Simulation summary

At the r2SCAN level, Ni3In2Ga in P6/mmm shows a room-temperature resistivity of 7.5 μΩ·cm. At the r2SCAN level, Sr4Sb2O in I4mm, No. 107 shows a maximum longitudinal piezoelectric constant e33 of 3.09 C/m2. According to r2SCAN, VNiGa in F-43m, No. 216 has a formation energy from the elements of -0.25 eV atom⁻¹. At the r2SCAN level, tsumoite (BiTe) shows a cell volume per atom of 37.5 Å³ per atom. Experiment gives it a volume of 33.94 Å³/atom (diffraction). At the HSE06+D3 level, ThGeTe4 in Cmc2_1, No. 36 shows a calculated VBM–CBM gap of 1.09 eV. According to r2SCAN, Zr6IrIn2 in P-62m, No. 189 has a mass density of 8.06 g/cc, an energy of cohesion of 5.59 eV atom⁻¹ and a Fermi-level density of states of 1.045 per eV per atom. According to r2SCAN+rVV10, GaTeCl in Pnnm, No. 58 has a mode-averaged longitudinal polar-optical phonon energy of 22 meV and a zero-frequency permittivity ε(0) used in polaron modelling of 8.8. According to r2SCAN, Pd3In in P6_3/mmc, No. 194 has a formation energy from the elements of -0.48 eV atom⁻¹. As measured, Pd3In (I4/mmm) has a formation enthalpy of -212.6 kJ/mol (powder, 320 K, liquid-tin solution calorimetry).